Simulation summary

compound, symmetry, system, method, remark, result, measured
ZnInF6, R-3, +2.4% uniaxial strain along [0001], DFT-r2SCAN, -, volume 13.1 Å³/atom, -
Cu4 Ti1 Y1 Zr6, "I4mm, tetragonal", -, MACE-MPA-0 (machine-learned potential), -, elastic stiffness c44 33.53 GPa; Hill-averaged Poisson ratio 0.351; longitudinal wave speed cL in a polycrystal 4.519 km/s; aggregate shear-wave velocity VS 2.166 km/s; θD from the mean sound velocity 269.0 K, -
LaPt3B, P4mm, -, DFT-PBEsol, -, E_form -0.89 eV/atom, -
Ge1 Hf1 Os4 Zn2, "P4/mmm, tetragonal", -, DFT-PBEsol, -, calculated band gap Eg 0.00 eV, -
Ba1 Cl6 V1, "R-3, rhombohedral", ++− spin pattern, DFT-HSE06, -, largest local spin magnetic moment μ_spin 1.028 μ_B, -
In3 Mg4 Sn1, "P4/mmm, tetragonal", -, DFT-r2SCAN, -, volume 22.8 Å³/atom, -
Au3 Hg2 In3 Se8, "P-4, tetragonal", in the Ag3Hg2In3Se8 lattice, DFT-r2SCAN, -, average nearest-neighbor distance 2.631 Å; avg. NN distance at the Au site (4 neighbors) 2.620 Å, -
Ru4CoAl5, P4/mmm, -, DFT-PBEsol, -, calculated band gap Eg 0.00 eV, -
As1 I6 Li2 Tl1, "R-3, rhombohedral", -, MACE-MPA-0 (machine-learned potential), -, volume 39.7 Å³/atom, -
Co1 P1 Se1, "P21/c, monoclinic", "(100) plane strained biaxially by +2.4%, remaining dimensions unchanged", DFT-HSE06, doubtful: two programs disagree under PBEsol, E_strain 18.37 meV/atom, -
O1 Sr1, "P63/mmc, hexagonal", ε_biax = +1% in the (11-20) plane, HSE06+BSE, -, reflectivity at 589 nm 12.59 %; RI at 589 nm 2.100, "unstrained O1 Sr1 (rock-salt, Fm-3m): refractive index 1.87 (at 589 nm)"
C10H5F5Fe, P21/m, at 3 GPa, rVV10, -, volume 9.2 Å³/atom, "C10H5F5Fe (P21/m) at ambient pressure: volume 10.81 Å³/atom (100 K, diffraction)"
Cs2 I5 Sc1, "P4/mmm, tetragonal", -, MS-PBEl, -, volume 56.3 Å³/atom, -
Ag2 Fe1 S4 Sn1, "Fmm2, orthorhombic", -, DFT-PBEsol, -, d_max from Fe to its first coordination shell 2.249 Å, -
Ba2 Co1 N1 Pt1, "P4/mmm, tetragonal", -, PET-OMat-S (machine-learned potential), not the ground state; without LO-TO splitting, highest phonon wavenumber at q = 0 (without LO–TO splitting) 775 1/cm, -
Ag1 La3 O6, "P2/m, monoclinic", -, DFT-r2SCAN, -, volume 15.4 Å³/atom, -
stannite Cu2CdSnS4, "I-42m, tetragonal", uniaxial [100] strain of +0.5%, DFT-r2SCAN, -, volume 21.2 Å³/atom, -
Al5 N3 O3, "Pmm2, orthorhombic", -, DFT-PBEsol, doubtful, hole effective mass mh* harmonically averaged over directions 2.357 mₑ, -
SiSe2, P6322, -, BLYP, -, calculated band gap Eg 0.00 eV, SiSe2 (phase not stated): band gap 2.4 eV
Mg3Y2Lu2Co2, C2/m, C2/m order with 42% unlike pairs, r²SCAN+rVV10, doubtful: it includes the strain energy of another functional's geometry, E_form -0.08 eV/atom, -
RuPd3Pt2Si3, Amm2, -, PBEsol+SOC, -, calculated band gap Eg 0.00 eV, -
Sr2ZnO3, P-3m1, -, DFT (LDA), doubtful, hole effective mass mh* harmonically averaged over directions 1.217 mₑ, -
Ag3 Co5, "Pmm2, orthorhombic", -, DFT-r2SCAN, -, E_form 0.37 eV/atom, -
Pt1 Sb1 Se1, "P3m1, trigonal", -, DFT-r2SCAN, -, E_form -0.40 eV/atom, -